{"formula": "Ca3PtO4", "sg": "I4/mmm", "xc": "DFT-PBEsol", "remark": "without LO-TO splitting", "highest phonon wavenumber at q = 0 (without LO–TO splitting) [cm-1]": 735}
{"formula": "Mg2ScPd3", "sg": "P4/mmm", "xc": "DFT-HSE06", "remark": "without LO-TO splitting", "highest phonon wavenumber at q = 0 (without LO–TO splitting) [cm-1]": 313}
{"formula": "AgIrS2", "sg": "No. 164", "case": "in the NaIrS2 lattice", "xc": "GAM", "remark": "without LO-TO splitting", "highest phonon wavenumber at q = 0 (without LO–TO splitting) [cm-1]": 302}
{"formula": "SrMg2Au", "sg": "No. 63", "xc": "HSEsol", "remark": "without LO-TO splitting", "highest phonon wavenumber at q = 0 (without LO–TO splitting) [cm-1]": 236}
{"formula": "WSe2", "sg": "P63mc", "xc": "r²SCAN+D3(BJ)", "remark": "without LO-TO splitting", "highest phonon wavenumber at q = 0 (without LO–TO splitting) [cm-1]": 312, "measured": "WSe2 (P63/mmc): highest zone-centre phonon = 310 cm⁻¹ (resonant Raman scattering)"}
{"formula": "CaCd2GeSi", "sg": "I4mm", "xc": "DFT-PBEsol", "remark": "without LO-TO splitting", "highest phonon wavenumber at q = 0 (without LO–TO splitting) [cm-1]": 334}
{"formula": "Hf2PtS6", "sg": "P-3m1", "xc": "rVV10", "remark": "without LO-TO splitting", "highest phonon wavenumber at q = 0 (without LO–TO splitting) [cm-1]": 323}
{"formula": "Ge3Si11", "sg": "R3m", "case": "+0.8% uniaxial strain along [1-100]", "xc": "DFT-PBEsol", "remark": "without LO-TO splitting", "highest phonon wavenumber at q = 0 (without LO–TO splitting) [cm-1]": 493}
{"formula": "Be2Sn2P3Sb", "sg": "No. 5", "xc": "DFT-PBEsol", "remark": "without LO-TO splitting", "highest phonon wavenumber at q = 0 (without LO–TO splitting) [cm-1]": 578}
{"formula": "RbK2LaBr6", "sg": "No. 146", "case": "-0.5% biaxial strain parallel to (0001)", "xc": "DFT-r2SCAN", "remark": "without LO-TO splitting", "highest phonon wavenumber at q = 0 (without LO–TO splitting) [cm-1]": 159}
{"formula": "CdHgZn2S4", "sg": "No. 111", "xc": "DFT-HSE06", "remark": "without LO-TO splitting", "highest phonon wavenumber at q = 0 (without LO–TO splitting) [cm-1]": 304}
{"formula": "CaPtWO6", "sg": "No. 149", "xc": "PET-OMat-S (machine-learned potential)", "remark": "without LO-TO splitting", "highest phonon wavenumber at q = 0 (without LO–TO splitting) [cm-1]": 727}